Simulation summary

At the DFT-PBEsol level, thallium iodide (TlI) [Fm-3m, cubic] (with the lattice vectors of TlAt) shows an orientationally averaged electronic relative permittivity εr,∞ of 6.161, a static refractive index n(0) averaged over directions of 2.482 and an optical anisotropy Δn (ne − no) of 0.000. Measurements on unstrained TlI (Cmcm) find an electronic permittivity of 7.7 (square of refractive index, labelled sodium D line) and a refractive index of 2.72 (at 650 nm, 298 K). According to DFT-PBEsol, Ag2 Ge1 S4 Sr1 [I222, orthorhombic] has a bulk modulus K of 51 GPa. According to evGW0@r2SCAN, barium beryllium nitride (Ba2BeN2) [I4/mmm, tetragonal] has a calculated VBM–CBM gap of 1.6 eV. According to MACE-MPA-0+D3(BJ) (machine-learned potential), copper silver chloride (Cu3AgCl4) [I-42m, tetragonal] has a frequency of the lowest Γ-point optical mode (negative values denote imaginary frequencies) of 19.15 cm^-1. According to DFT (r2SCAN), cesium gallium selenide (CsGaSe2) [C2/c, monoclinic] has an εs of 8. At the DFT-PBEsol level, B2 Ba2 Ca1 O6 [R-3m, rhombohedral] shows a c13 of 56.20 GPa, a c33 of 83.52 GPa, a c44 of 17.29 GPa, a Voigt-Reuss-Hill Poisson ratio ν_VRH of 0.382, a longitudinal sound speed in the polycrystalline material of 4.944 km s⁻¹ and a shear sound speed (polycrystalline) of 2.160 km s⁻¹. At the DFT-PBEsol level, Ni4GaGe3 [Im-3m] shows a bulk modulus K of 157 GPa. At the DFT (r2SCAN) level, Bi1 O1 Te1 [I4/mmm, tetragonal] shows an average volume per atom of 24 Å³ per atom. At the r2SCAN+D3(BJ) level, AlCl3 [R-3] (at 4.5 GPa) (remark: without LO-TO splitting) shows a top zone-centre optical mode of 465 cm^-1. At the DFT-PBEsol level, KLiSe [P4/nmm] (at 3 GPa) shows an average volume per atom of 22 Å³ per atom. In the lab, KLiSe (P4/nmm) at ambient pressure shows a volume of 24.62 Å³/atom (diffraction). According to BLYP, silver boride (AgB) [I4/mmm, tetragonal] has an average volume per atom of 15 Å³ per atom. At the DFT (r2SCAN) level, Al3 Ga1 N3 P1 [Pm, monoclinic] shows a formation energy per atom of -1.0 eV per atom. According to DFT-PBEsol, Zr4In2BO [P-3m1] has an average volume per atom of 18 Å³ per atom. At the HSE06+D3(BJ) level, hafnium platinum sulfide (HfPt2S6) [R-3, rhombohedral] shows a calculated smallest valence-to-conduction band gap at the same k-point of 2.243 eV and a mh* (harmonic average over directions) of 0.943 m_e. At the r2SCAN-L level, gold tantalum niobium sulfide (Au6TaNbS8) [P-4m2, tetragonal] shows a mh* (harmonic average over directions) of 0.573 m_e. According to DFT (r2SCAN), intermetallic CaPd2Au4 [I4/mmm, tetragonal] has an electron-phonon resistivity at 300 K of 12 uOhm cm. According to r2SCAN+SOC, C1 Ge1 Si3 Sn5 [Cm, monoclinic] (at a pressure of 1 GPa) has an average volume per atom of 25 Å³ per atom. At the DFT (r2SCAN) level, strontium nickel copper antimonide (Sr2NiCuSb2) [P-6m2, hexagonal] (-1.2% (0001) biaxial strain) (remark: without LO-TO splitting) shows a top zone-centre optical mode of 224 cm^-1. At the PET-MAD-S 1.6+D3(BJ) (machine-learned potential) level, As3 In8 P4 Sb1 [P3m1, trigonal] shows a Hill-averaged shear modulus GH of 26.33 GPa, a Young's modulus E in the Hill approximation of 68.96 GPa, a c11 of 96.44 GPa, a c12 of 45.71 GPa, a c13 of 34.84 GPa and a c33 of 119.0 GPa. At the hybrid DFT (HSE06) level, SrCrF6 [P312] (on the lattice of SrMoF6) shows a largest atomic spin magnetic moment of 1.746 Bohr magnetons. According to PET-OMAD-S (machine-learned potential), Se1 Te3 Zn4 [I-42m, tetragonal] has a frequency of the lowest Γ-point optical mode (negative values denote imaginary frequencies) of 54.78 cm^-1. At the hybrid DFT (HSE06) level, strontium platinum oxide (SrPtO3) [Imma, orthorhombic] (-2% (100) biaxial strain) shows a calculated smallest valence-to-conduction band gap at the same k-point of 1.325 eV, a total energy per atom referenced to zero strain of 11.30 meV per atom and an average of the two in-plane principal stresses (tension taken as positive) of -7.558 GPa. According to hybrid DFT (HSE06), intermetallic Ta5Nb [Cmmm, orthorhombic] has a calculated VBM–CBM gap of 0.0 eV. At the PET-MAD-S 1.6 (machine-learned potential) level, indium selenide (In2Se) [R-3m, rhombohedral] shows an average volume per atom of 28 Å³ per atom. According to DFT-PBEsol, thortveitite-type Sc2Ge2O7 [C2/m, monoclinic] (+0.75% (100) biaxial strain) has a calculated VBM–CBM gap of 4.2 eV. According to DFT-PBEsol, In3 Pd1 Pt2 Zn3 Zr3 [Imm2, orthorhombic] (at a pressure of 10 GPa) has an electronic density of states near the Fermi level (within about 0.4 eV) of 0.354 states/eV per atom. At the DFT (LDA) level, TiV2Mo [Fm-3m] (on the lattice of TiNb2Mo) shows a magnetic moment per atom of 0.0 μB/atom. At the HSE12s level, intermetallic BaPdAgGa [R3m, rhombohedral] shows an electronic density of states near the Fermi level (within about 0.2 eV) of 0.557 states/eV per atom, an avg. Fermi velocity vF of 5.803 10⁵ m/s, a Hill-averaged shear modulus GH of 17.37 GPa, a Young's modulus E in the Hill approximation of 46.46 GPa, a c11 of 87.10 GPa and a c12 of 46.92 GPa. At the DFT (r2SCAN) level, CaRuCoAs2 [I-4m2] shows an electronic density of states near the Fermi level (within about 0.2 eV) of 0.391 states/eV per atom, an orientationally averaged unscreened plasma frequency of 3.757 eV, a Drude plasma frequency for light polarized in the basal plane of 3.792 eV, a c-axis unscreened plasma energy of 3.688 eV, a direction-averaged ρλ of 17.43 10⁻¹⁶ Ω m² and a ρλ perpendicular to the c-axis of 17.62 10⁻¹⁶ Ω m². According to PET-OMat-S+D3(BJ) (machine-learned potential), RbBr2 [C2/m] has a maximum zone-centre phonon frequency ω_max of the modelled cell of 213.6 cm^-1. According to DFT-PBEsol, calcium zinc aluminum selenide (CaZn2Al2Se6) [P1, triclinic] has a frequency of the lowest Γ-point optical mode (negative values denote imaginary frequencies) of 50.60 cm^-1, an orientationally averaged electronic relative permittivity εr,∞ of 6.098 and a static refractive index n(0) averaged over directions of 2.469. According to PET-OMAD-S (machine-learned potential), rubidium iridium sulfide (RbIrS2) [R-3m, rhombohedral] has a Hill-averaged shear modulus GH of 42.18 GPa, a Young's modulus E in the Hill approximation of 107.5 GPa, a c11 of 166.0 GPa, a c12 of 51.73 GPa, a c13 of 46.67 GPa and a c33 of 108.8 GPa.